Formula  Symmetry  expt.  Functional  Remark  Result
francium potassium scandium bromide (Fr2KScBr6)  Fm-3m  -  r2SCAN+rVV10  -  density 4.51 g/cm³; energy above competing phases 4 meV/atom
radium manganese rhenium oxide (Ra2MnReO6)  Fm-3m  -  r²SCAN  -  volume 14.2 Å³/atom
manganese molybdenum oxide (Mn2MoO6)  P4_2/mnm  -  r2SCAN+U  -  calculated band gap 0.00 eV
SiH3Br  P2_1/c  -  HSE  -  calculated band gap 5.99 eV
bismuth cobalt iron oxide (Bi2CoFeO6)  Pmc2_1  -  r2SCAN+U  -  density 7.83 g/cm³; energy above competing phases 28 meV/atom
silver cobalt chloride (Ag2CoCl6)  P-1  -  r2SCAN+U  the magnetic order is undecided  net magnetic moment 0.56 μB/atom
manganese copper arsenide (MnCuAs)  Pnma  ordered moment 4.3 μB (for Mn, give or take 0.2, at 6 K, by neutron diffraction, on a single crystal of Cu₀.₉₈Mn₀.₉₆As)  r2SCAN+rVV10  -  largest atomic moment 4.00 μB; magnetisation 0.00 T; lead of parallel spins over the best other order -251 meV per magnetic atom
thallium strontium bromide (TlSrBr3)  Pnma  -  r2SCAN+rVV10  -  volume 35.3 Å³/atom
CsNa2Sb  Fm-3m  -  r2SCAN+rVV10  -  density 3.90 g/cm³; energy above competing phases 38 meV/atom; cohesive energy 1.99 eV/atom
HgXe  Pm-3m  -  DD-RSH-CAM with spin-orbit coupling  -  calculated band gap 4.71 eV
niobium vanadium boride (NbVB4)  P6/mmm  -  r²SCAN  -  shear modulus 234 GPa; Young's modulus 554 GPa
lanthanum copper iron oxide (LaCu3Fe4O12)  Im-3  -  r²SCAN  -  density 6.25 g/cm³; energy above competing phases -10 meV/atom; cohesive energy 5.00 eV/atom; states at Fermi level 0.17 per eV per atom
Co4Ni intermetallic  R-3m  -  r²SCAN  -  net magnetic moment 1.70 μB/atom
Zr13Co8Au6Sn13  R3  -  r²SCAN  -  formation energy -0.58 eV/atom
Na2Fe2TeSe3  C2  -  a study of an altermagnet's splitting in HSE06 (with r2SCAN's k-mesh correction)  from a coarse k-mesh  mean altermagnetic splitting in HSE06 0.108 eV
LiBaPO4  P6_3  -  GGA-PBE  -  net magnetic moment 0.00 μB/atom
barium lutetium titanium oxide (Ba4Lu2Ti2O11)  Fmm2  -  HSE  -  volume 15.6 Å³/atom
Li4Ba3Sn2N6  C2/m  -  r2SCANh  -  calculated least direct gap 2.70 eV; calculated band gap with spin-orbit coupling 2.65 eV; density 5.39 g/cm³; energy above competing phases 67 meV/atom
DyBr3  R-3  formation enthalpy -209 kcal/mol (298 K)  GGA-PBE  -  formation energy -1.92 eV/atom
cubic antiperovskite Rb3OBr  -  -  r2SCAN+rVV10  -  density 3.66 g/cm³; energy above competing phases 24 meV/atom; cohesive energy 2.82 eV/atom
sodium silver fluoride (Na2Ag2F9)  Cm  -  r²SCAN  the magnetic order is undecided  net magnetic moment 0.08 μB/atom
Pt13Sn3 intermetallic  Im-3m  -  GGA-PBE  -  formation energy -0.24 eV/atom
RbSbO2  C2/c  -  r²SCAN  -  net magnetic moment 0.00 μB/atom
thallium gadolinium magnesium oxide (TlGdMg2O5)  Cmcm  -  r²SCAN  -  largest atomic moment 6.83 μB; magnetisation 0.00 T; lead of parallel spins over the best other order -1 meV per magnetic atom